DFT results

compound, space group, case, method, remark, result, experiment
GaIn2B2As5, Cm, -, r²SCAN, -, theoretical density 5.578 g/cm^3; ⟨dNN⟩ 2.273 Å; a-axis length 12.74 Å; b-axis length 3.835 Å; c lattice constant 9.587 Å; β (conventional cell) 117.9 deg, -
monoclinic La2Ti2GeO9, No. 12, -, r²SCAN, doubtful, harmonic average of the effective mass of holes over crystal directions 3.323 mₑ, -
orthorhombic Ta3Ag, No. 65, -, PBEsol, -, volume per atom 17 Å3/atom, -
NbSi, Fm-3m, -, LDA, -, computed VBM–CBM gap 0.0 eV, -
Mg2PdO4, Cmmm, -, M06-SX, -, computed Eg^dir 4.117 eV, -
orthorhombic Cr5Pt, No. 65, -, PBEsol, doubtful, density of states N(E) averaged over approximately EF ± 0.2 eV 0.713 states/eV per atom; spin polarisation in the vicinity of the Fermi level 30.65 %; Voigt–Reuss–Hill shear modulus 102.1 GPa; E_Hill 262.6 GPa; maximum spin magnetic moment on a single atom 1.906 Bohr magnetons; ν_VRH 0.286, -
tetragonal NaMnSe2, No. 119, -, LDA, -, enthalpy of formation -0.4 eV per atom, -
monoclinic Mg3Zr2TiN6, No. 12, -, PBEsol, -, bulk modulus 194 GPa, -
CsCl-type KH, -, "(001) biaxial strain, ε = -1.2%", r2SCAN+D4, -, volume per atom 18 Å3/atom, unstrained KH (Fm-3m): volume 23.15 Å³/atom (diffraction)
cubic MgZr3N, No. 221, -, LDA, -, volume per atom 18 Å3/atom, -
orthorhombic FeCoPt2Ni4, No. 21, -, PET-OMat-S (machine-learned potential), -, S-wave velocity of the polycrystalline material 2.708 km s⁻¹; Debye characteristic temperature from elastic data 386.2 K, -
tetragonal Mg2PtRhCu4, No. 139, -, RPA@r2SCAN, -, formation energy referenced to the P4/mmm phases of MgRhCu2 and MgPtCu2 10.71 meV atom⁻¹, -
monoclinic BiSb3S4Te2, No. 8, [010] axis strained uniaxially by -2%, rVV10, -, min. optical phonon freq. at Γ (imag. as negative) 39.58 cm^-1, -
monoclinic Sc3BiSeTe5, No. 8, "(100) biaxial strain, ε = -1%", rVV10, -, computed VBM–CBM gap 0.7 eV, -
orthorhombic ScAlO3, No. 26, -, PBEsol, -, volume per atom 10 Å3/atom, "ScAlO3 (Pnma): volume 9.30 Å³/atom (293 K, diffraction)"
tetragonal BaSrBiF, No. 129, -, PBEsol+D3, -, enthalpy of formation -2.1 eV per atom, -